Simulation summary

(111)-oriented antifluorite potassium sulfide surface, film thickness 8.3 Å by LDA → ionization potential 3.50 eV
monoclinic Al3InP2AsSb in Pm, No. 6 by r²SCAN → mean distance from In to its 4 nearest neighbours 2.599 Å, mean distance from Al to its 4 nearest neighbours 2.489 Å
gold, slab cut parallel to the (110) plane, thickness ~9 Å, Ni replacing the outermost Au atoms by PBEsol → magnetic moment 0.20 μB/atom
orthorhombic Li2AgSb in Cmcm, No. 63 by PBE → volume 20.7 Å³/atom [experimental value: Li2AgSb (F-43m): volume = 17.83 Å³/atom (diffraction)]
rhombohedral Cs2TiCl3Br3 in R3m, No. 160 by PBEsol → bulk modulus 11 GPa
monoclinic ordered Al0.5In0.5N in Cm, No. 8, C substituting for N (site 3 of 4), site fraction 1/16 by r2SCAN+D3(BJ) (remark: doubtful: it includes the strain energy of another functional's geometry) → substitution energy 3.86 eV
(001)-oriented tetragonal CoGa2 surface in P4/mmm, No. 123, film thickness 11.4 Å by vdW-DF-cx → density of states within about 0.2 eV of the Fermi level 0.692 states/eV per atom
(100)-oriented monoclinic Mn2Fe3 surface in C2/m, No. 12, film thickness 10.4 Å by LDA (remark: doubtful) → density of states within about 0.2 eV of the Fermi level 1.635 states/eV per atom
triclinic Hf2Sn2S5Se2Te in P1, No. 1 by PET-MAD-S 1.6 (machine-learned potential) → volume 25.2 Å³/atom
cubic ordered In0.25Ga0.75Sb in P-43m, No. 215 by r²SCAN → formation energy -0.22 eV/atom
rhombohedral Sc2YAl2N5 in R-3m, No. 166, C substituting for N (next to 3 Al and 3 Sc), with 5% carbon by PBEsol → lattice constant a 3.135 Å, lattice constant c 37.76 Å, mean distance from the doped site to its 6 nearest neighbours 2.185 Å, change in volume per atom 0.656 %
Ti2CrN3 in Immm, (001) surface, 8.8 Å film by r²SCAN → work function 3.19 eV